Computed values

Li2BaPa2O7 [I4/mmm]; DFT (r2SCAN); avg. Bader charge (Li) 0.91 e; avg. Bader charge (Ba) 1.60 e; avg. Bader charge (Pa) 2.93 e; avg. Bader charge (O) -1.33 e
PbEuF7 [P21]; hybrid DFT (HSE06); calculated smallest valence-to-conduction band separation at the same k-point 5.04 eV
ScPSe2S2 [P-1]; hybrid DFT (HSE06); calculated smallest valence-to-conduction band separation at the same k-point 2.26 eV; calculated band gap in the presence of spin-orbit coupling 2.18 eV
wolframite-type InVO4 [P2/c]; DFT (r2SCAN); hydrostatic pressure coefficient of the energy gap 9.4 meV/GPa; calculated band gap volume deformation potential -1.66 eV; calculated logarithmic volume derivative of the minimum direct bandgap -1.66 eV; bulk modulus (K) 176 GPa; vs lab value: InVO4 (Cmcm): bulk modulus = 69 GPa (powder, synchrotron X-ray diffraction in a diamond-anvil cell); InVO4 (phase II): pressure slope of the gap = 13.5 meV/GPa (optical absorption)
Mg2NiTa2O8 [C2/c]; hybrid DFT (HSE06); calculated Eg 4.9 eV
hexagonal Cr4SnGeN2 [P-6m2]; DFT (r2SCAN); average interband contribution to Im(ε) in the 800–2500 nm range 32
monoclinic Tl3PrSm2Se6 [C2/m]; r2SCAN+rVV10 shifted to the HSE06 gap; long-wavelength refractive index 2.74; ion-clamped dielectric constant 7.52; 589 nm refractive index 3.02; long-wavelength refractive-index anisotropy 0.047; optical anisotropy Δn (589 nm) 0.062; direct absorption onset at α = 1 μm⁻¹ 2.63 eV
orthorhombic FrCuMgSe2 [Cmme]; r2SCAN+rVV10; convex hull distance ΔE_hull 1 meV per atom; crystal density 5.39 g/cm³; formation energy with SOC -1.084 eV per atom
tetragonal VNi4Pd3 [I4/mmm]; DFT (r2SCAN); ρλ along the worst axis 15.2 ×10⁻¹⁶ Ω m²; transport spin polarization 7 %
tetragonal Cu2AuGeSe4 [I-42m]; DFT (r2SCAN); Ge 4p electron count per atom (filled states) 2.2; Se 4p electron count per atom (filled states) 4.6; Se 4p-band center vs. EF (occupied states) -3.60 eV
monoclinic Mg8Rh2Au [C2/m]; DFT (r2SCAN); density of states at the Fermi energy including spin-orbit interaction 0.33 per eV per atom
rhombohedral LaScPd2 [R-3m]; DFT (r2SCAN); unsigned quadrupole coupling constant (QCC) of Sc 32.8 MHz; position of the highest-frequency peak in the scandium NQR spectrum 7.02 MHz; Pd-site Vzz 1.84 ×10²¹ V/m²; asymmetry parameter of the electric field gradient at Pd 0.00; unsigned quadrupole coupling constant (QCC) of Pd 29.4 MHz; position of the highest-frequency peak in the palladium NQR spectrum 8.81 MHz
tetragonal Nb2CoPt [P4/mmm]; DFT (r2SCAN); E_form -0.4 eV per atom
orthorhombic Ti6MoRh5 [Cmmm]; DFT (r2SCAN); bare conduction-electron plasma energy Ep 4.12 eV; minimum principal-axis bare plasma energy ħω_p,min 3.73 eV; lowest bulk plasmon energy 10.72 eV; solar absorptance of an opaque sample 42 %; T_vis of a 10 nm film 16 %; width of the hyperbolic frequency range 0.00 eV
orthorhombic Ag2HgSiTe2Se2 [Fmm2]; r2SCAN+rVV10 shifted to the HSE06 gap; long-wavelength refractive index 3.06; ion-clamped dielectric constant 9.34; 589 nm refractive index 3.35; long-wavelength refractive-index anisotropy 0.344; optical anisotropy Δn (589 nm) 0.653; direct absorption onset at α = 1 μm⁻¹ 0.96 eV
La4IrGa3 [Pmm2]; DFT (r2SCAN); bare conduction-electron plasma energy Ep 2.46 eV; minimum principal-axis bare plasma energy ħω_p,min 1.90 eV; lowest bulk plasmon energy 12.27 eV; plasmonic figure of merit −ε′/ε″ at 633 nm 0.05; solar absorptance of an opaque sample 43 %; T_vis of a 10 nm film 25 %